Computed values

Within LDA, the NiZnLaGe₂(1 0 0) surface in I4̄m2, No. 119 (6.2 Å film) (remark: doubtful: it includes the strain energy of another functional's geometry) is found to have a specific surface energy of 1.5 J m⁻². Within rVV10, a free-standing 2D crystal of Ag₂BrCl₃ in Pm, No. 6 (1 layer) is found to have a density of states N(E) averaged over approximately EF ± 0.2 eV of 1.165 states/eV per atom. Within LDA, NiPd₃Sb₈ in R3̄, No. 148 is found to have a computed E_gap of 0.0 eV. The (100) surface of CaMgPt2Al in I-4m2 (10.2 Å film) was studied in PBEsol, where its work function equals 3.8 eV. Nitrogen incorporated on the carbon sublattice (next to 3 Hf and 3 Ti) in Ti₃HfC₂Se₂ in P3m1, No. 156 (1 in 8) was studied in r2SCAN (remark: doubtful), where its substitution energy equals -1.3 eV. Within PET-MAD-S 1.6 (machine-learned potential), AgVO3 in Im-3 is found to have an average volume per atom of 10 Å3/atom. Measurements on AgVO3 (C2/c) find a volume of 14.08 Å³/atom (diffraction). Within EAM (force field), Al₆Ti in C2/m, No. 12 is found to have an average volume per atom of 16 Å3/atom. Within rVV10, the neutral tellurium vacancy (site 2 of 2) in Hf₃Se₄Te₂ in P3m1, No. 156 (36-atom cell) is found to have a density of states N(E) averaged over approximately EF ± 0.4 eV of 0.306 states/eV per atom.